Computed values

1. CdInSbSe (R3m): PET-OMAD-S (machine-learned potential) shear modulus (Hill average) 19.15 GPa, Young's modulus (Hill average) 50.14 GPa, elastic constant C11 74.33 GPa, elastic constant C12 31.20 GPa, elastic constant C13 26.22 GPa, elastic constant C33 78.02 GPa
2. K4Pd2SO5 (Cm, monoclinic): PBEsol shear modulus (Hill average) 21.15 GPa, Young's modulus (Hill average) 55.18 GPa, highest zone-centre vibration of the computed cell 515.2 cm⁻¹, Poisson's ratio (Hill average) 0.304, longitudinal speed of sound in a polycrystal 4.144 km/s, transverse speed of sound in a polycrystal 2.198 km/s
3. In5GaP4Sb2 (P3m1): PET-MAD-S 1.6 (machine-learned potential) shear modulus (Hill average) 26.73 GPa, Young's modulus (Hill average) 69.24 GPa, elastic constant C11 92.60 GPa, elastic constant C12 37.16 GPa, elastic constant C13 33.53 GPa, elastic constant C33 114.7 GPa
4. BaGa3Cd (I4mm, tetragonal): PET-OMAD-S (machine-learned potential) shear modulus (Hill average) 18.76 GPa, Young's modulus (Hill average) 49.43 GPa, elastic constant C11 67.76 GPa, elastic constant C12 20.58 GPa, elastic constant C13 43.18 GPa, elastic constant C33 66.04 GPa
5. BN (F-43m, cubic): PET-OMAD-S (machine-learned potential) shear modulus (Hill average) 336.7 GPa, Young's modulus (Hill average) 771.8 GPa, elastic constant C11 707.3 GPa, elastic constant C12 191.8 GPa, elastic constant C44 402.5 GPa, Poisson's ratio (Hill average) 0.146 [experiment: shear modulus = 399 GPa (zincblende, single crystal, Brillouin scattering), Young's modulus = 890 GPa (cubic, polycrystal, sintered single-phase compact), C11 = 820 GPa (cubic, 298 K), C12 = 190 GPa, C44 = 480 GPa, Poisson's ratio = 0.15 (cubic)]
6. YCd2AsO6 (R3): SevenNet-0 (machine-learned potential) shear modulus (Hill average) 61.59 GPa, Young's modulus (Hill average) 161.1 GPa, elastic constant C11 265.5 GPa, elastic constant C12 127.1 GPa, elastic constant C13 98.38 GPa, elastic constant C33 148.0 GPa
7. wurtzite GaP (P63mc, hexagonal): r2SCAN shear modulus (Hill average) 58.47 GPa, Young's modulus (Hill average) 143.6 GPa, elastic constant C11 172.3 GPa, elastic constant C12 54.46 GPa, elastic constant C13 34.84 GPa, elastic constant C33 199.8 GPa [experiment: GaP (F-43m): shear modulus = 56 GPa (polycrystal, 298 K), Young's modulus = 140 GPa]
8. Fe6CoNi3 (Amm2, orthorhombic): PET-OMat-S (machine-learned potential) shear modulus (Hill average) 42.01 GPa, Young's modulus (Hill average) 115.8 GPa, highest zone-centre vibration of the computed cell 301.9 cm⁻¹, Poisson's ratio (Hill average) 0.378, longitudinal speed of sound in a polycrystal 5.058 km/s, transverse speed of sound in a polycrystal 2.242 km/s
9. Ag2CuVTe4 (P-42m): PET-OMAD-S (machine-learned potential) shear modulus (Hill average) 10.05 GPa, Young's modulus (Hill average) 25.81 GPa, elastic constant C11 33.01 GPa, elastic constant C12 11.24 GPa, elastic constant C13 13.81 GPa, elastic constant C33 35.84 GPa
10. Ca6AgAuGa4 (I4/mmm, tetragonal): PET-OMat-S (machine-learned potential) shear modulus (Hill average) 23.25 GPa, Young's modulus (Hill average) 58.25 GPa, elastic constant C11 75.94 GPa, elastic constant C12 9.16 GPa, elastic constant C13 32.29 GPa, elastic constant C33 53.85 GPa
11. Mn4Pd3Fe (P4/mmm, tetragonal): PET-OMat-S (machine-learned potential) shear modulus (Hill average) 45.68 GPa, Young's modulus (Hill average) 120.8 GPa, elastic constant C11 154.5 GPa, elastic constant C12 81.57 GPa, elastic constant C13 103.6 GPa, elastic constant C33 134.5 GPa
12. CdIn2GeSb2As2 (Fmm2, orthorhombic): PBEsol shear modulus (Hill average) 22.85 GPa, Young's modulus (Hill average) 59.52 GPa, highest zone-centre vibration of the computed cell 229.9 cm⁻¹, energy of mixing from CdIn2GeAs4 and CdIn2GeSb4 in the I-42m structure 21.61 meV/atom, Poisson's ratio (Hill average) 0.302, longitudinal speed of sound in a polycrystal 3.774 km/s
13. PdAuZn10 (C2/m): PET-OMat-S (machine-learned potential) shear modulus (Hill average) 17.90 GPa, Young's modulus (Hill average) 50.18 GPa, Poisson's ratio (Hill average) 0.402, longitudinal speed of sound in a polycrystal 3.512 km/s, transverse speed of sound in a polycrystal 1.423 km/s, elastic Debye temperature 194.6 K
14. MgBeSn2P2As2 (P1): PET-OMat-S (machine-learned potential) shear modulus (Hill average) 32.72 GPa, Young's modulus (Hill average) 82.43 GPa, highest zone-centre vibration of the computed cell 524.1 cm⁻¹, energy of mixing from BeSnPAs and MgSnPAs in the Cc structure 22.76 meV/atom, Poisson's ratio (Hill average) 0.260, longitudinal speed of sound in a polycrystal 4.917 km/s
15. Ta2SiGe3 (C2): MACE-MPA-0 (machine-learned potential) shear modulus (Hill average) 119.2 GPa, Young's modulus (Hill average) 296.6 GPa, Poisson's ratio (Hill average) 0.244, longitudinal speed of sound in a polycrystal 5.747 km/s, transverse speed of sound in a polycrystal 3.345 km/s, elastic Debye temperature 440.4 K
16. Rb2GeCl2Br4 (C2/m, monoclinic): PET-MAD-S 1.6+D3(BJ) (machine-learned potential) (remark: doubtful) shear modulus (Hill average) 9.49 GPa, Young's modulus (Hill average) 24.08 GPa, Poisson's ratio (Hill average) 0.269, longitudinal speed of sound in a polycrystal 2.756 km/s, transverse speed of sound in a polycrystal 1.550 km/s, elastic Debye temperature 165.9 K
17. LuAgSe2 (P2/m): PET-OMat-S (machine-learned potential) shear modulus (Hill average) 19.19 GPa, Young's modulus (Hill average) 50.91 GPa, Poisson's ratio (Hill average) 0.326, longitudinal speed of sound in a polycrystal 3.240 km/s, transverse speed of sound in a polycrystal 1.646 km/s, elastic Debye temperature 185.8 K
18. NiSnO3 (R3c): rigid-ion Morse (force field) (remark: not the ground state) shear modulus (Hill average) 100.3 GPa, Young's modulus (Hill average) 255.3 GPa, elastic constant C11 317.8 GPa, elastic constant C12 118.6 GPa, elastic constant C13 125.2 GPa, elastic constant C33 309.9 GPa
19. TiRuRhAl (F-43m, cubic): PET-OMAD-S (machine-learned potential) shear modulus (Hill average) 116.8 GPa, Young's modulus (Hill average) 294.7 GPa, elastic constant C11 371.6 GPa, elastic constant C12 122.5 GPa, elastic constant C44 112.0 GPa, Poisson's ratio (Hill average) 0.261
20. In5Ga2N3As4 (R3m, rhombohedral): PET-OMAD-S (machine-learned potential) shear modulus (Hill average) 22.29 GPa, Young's modulus (Hill average) 60.70 GPa, elastic constant C11 95.46 GPa, elastic constant C12 60.27 GPa, elastic constant C13 50.42 GPa, elastic constant C33 153.1 GPa
21. MnPt2Ni9 (P-3m1, trigonal): PET-OMat-S (machine-learned potential) shear modulus (Hill average) 88.05 GPa, Young's modulus (Hill average) 229.6 GPa, highest zone-centre vibration of the computed cell 272.1 cm⁻¹, energy of mixing from MnNi3 and PtNi3 in the Pm-3m structure 3.172 meV/atom, Poisson's ratio (Hill average) 0.304, longitudinal speed of sound in a polycrystal 5.246 km/s
22. CoCu2In2 (P3m1, trigonal): PET-OMat-S (machine-learned potential) shear modulus (Hill average) 29.29 GPa, Young's modulus (Hill average) 79.61 GPa, elastic constant C11 132.3 GPa, elastic constant C12 88.28 GPa, elastic constant C13 60.84 GPa, elastic constant C33 163.6 GPa
23. TiAu4 (I4/mmm, tetragonal): PET-OMAD-S (machine-learned potential) shear modulus (Hill average) 34.66 GPa, Young's modulus (Hill average) 96.75 GPa, elastic constant C11 172.6 GPa, elastic constant C12 134.0 GPa, elastic constant C13 150.6 GPa, elastic constant C33 182.6 GPa
24. ordered MoGe0.5Si1.5 (Amm2, orthorhombic): SevenNet-l3i5 (machine-learned potential) shear modulus (Hill average) 87.80 GPa, Young's modulus (Hill average) 229.7 GPa, Poisson's ratio (Hill average) 0.308, longitudinal speed of sound in a polycrystal 6.805 km/s, transverse speed of sound in a polycrystal 3.583 km/s, elastic Debye temperature 493.6 K
25. Ru4Al7In5 (Cm): PET-OMAD-S (machine-learned potential) shear modulus (Hill average) 59.38 GPa, Young's modulus (Hill average) 149.4 GPa, highest zone-centre vibration of the computed cell 382.1 cm⁻¹, energy of mixing from RuIn3 and RuAl3 in the P42/mnm structure 40.36 meV/atom, Poisson's ratio (Hill average) 0.258, longitudinal speed of sound in a polycrystal 5.329 km/s
26. K2AgOI (P4/mmm, tetragonal): PBEsol shear modulus (Hill average) 17.59 GPa, Young's modulus (Hill average) 44.08 GPa, elastic constant C11 43.58 GPa, elastic constant C12 8.42 GPa, elastic constant C13 19.39 GPa
27. Ni2PtAu9 (C2/m, monoclinic): PET-OMat-S (machine-learned potential) shear modulus (Hill average) 19.82 GPa, Young's modulus (Hill average) 56.92 GPa, highest zone-centre vibration of the computed cell 193.4 cm⁻¹, energy of mixing from PtAu3 and NiAu3 in the R-3m structure -1.430 meV/atom, Poisson's ratio (Hill average) 0.436, longitudinal speed of sound in a polycrystal 3.172 km/s
28. Al2TaC3 (P-3m1, trigonal): PET-OMat-S (machine-learned potential) shear modulus (Hill average) 110.9 GPa, Young's modulus (Hill average) 283.6 GPa, elastic constant C11 413.2 GPa, elastic constant C12 113.2 GPa, elastic constant C13 125.5 GPa, elastic constant C33 362.8 GPa
29. NaSnH (P21/m, monoclinic): PBEsol shear modulus (Hill average) 12.70 GPa, Young's modulus (Hill average) 31.64 GPa, Poisson's ratio (Hill average) 0.245, longitudinal speed of sound in a polycrystal 3.156 km/s, transverse speed of sound in a polycrystal 1.833 km/s, elastic Debye temperature 219.9 K
30. Cu2Ni2AsP (P4mm): PET-OMat-S (machine-learned potential) shear modulus (Hill average) 17.99 GPa, Young's modulus (Hill average) 51.65 GPa, elastic constant C11 175.6 GPa, elastic constant C12 95.74 GPa, elastic constant C13 110.5 GPa, elastic constant C33 246.5 GPa
31. ordered Sn0.25Si0.625Ge0.125 (Pm, monoclinic): GFN1-xTB (tight binding) shear modulus (Hill average) 30.75 GPa, Young's modulus (Hill average) 81.63 GPa, highest zone-centre vibration of the computed cell 474.3 cm⁻¹, energy of mixing from SnGe3 and SnSi3 in the Pmn21 structure -64.62 meV/atom, Poisson's ratio (Hill average) 0.328, Vickers hardness (empirical estimate) 4.643 GPa
32. ordered Mo0.75W0.25Se3 (P-1, triclinic): PET-MAD-S 1.6 (machine-learned potential) shear modulus (Hill average) 45.18 GPa, Young's modulus (Hill average) 109.0 GPa, Poisson's ratio (Hill average) 0.206, longitudinal speed of sound in a polycrystal 4.333 km/s, transverse speed of sound in a polycrystal 2.637 km/s, elastic Debye temperature 306.4 K